crystal  space group  case  method  remark  result
YbPtIn  P-62m  -  the Hubbard-I limit (on PBEsol, with multiplets scaled to measurement)  -  valency of the f-element ion within the Hubbard-I approximation 3; VB → f electron transfer energy in the Hubbard-I limit 0.2 eV
HgCd2Se2S  Cmc2_1  -  DD-RSH-CAM with spin-orbit coupling  -  calculated energy band gap 1.50 eV
VRh8  I4/mmm  -  r2SCAN  -  atomic volume 13.6 Å³/atom
Ta2MoOs  F-43m  -  r2SCAN  -  atomic volume 16.2 Å³/atom
RhPt5  P4/mmm  no spin  r2SCAN  -  mass density 19.85 g/cm3; E_coh per atom 5.65 eV atom⁻¹; density of states at the Fermi level 1.785 per eV per atom
Li2CaSiO4 (lithium calcium silicate)  I-42m  (1 1 4) slab  r²SCAN+rVV10  -  E_surf 1.43 J m-2
NdVGe3  P6_3/mmc  (11-20) slab  r2SCAN  -  workfunction 4.44 eV
FeSbO4  I41md  -  HSE06  -  E (HSE06) 274 GPa; G-modulus 106.8 GPa; bulk modulus K at the HSE06 level 210 GPa
CuGaSeS  I2_12_12_1  -  r²SCAN's harmonic phonons, and in part a learned potential's expansion of a structure that it relaxed and DFT didn't  -  band-gap ZPR with r2SCAN phonons -70 meV; band gap renormalization at 300 K relative to the static lattice (r2SCAN phonons) -110 meV; slope of Eg(T) near 300 K with phonons from r2SCAN -0.249 meV/K
CsBaF3  R3c  -  r²SCAN+rVV10  -  G-modulus 8 GPa; Young's modulus E 22 GPa
Sr3MgTa2O9  P-3m1  -  r2SCAN  -  mass density 6.84 g/cm3; formation energy with respect to competing phases 10 meV/atom; E_coh per atom 6.55 eV atom⁻¹
K2Cu9CdV6O26  Pm  -  a test of r²SCAN+U's magnetic order (no splitting calculated)  not an altermagnet  HSE06 mean altermagnetic band splitting 0.000 eV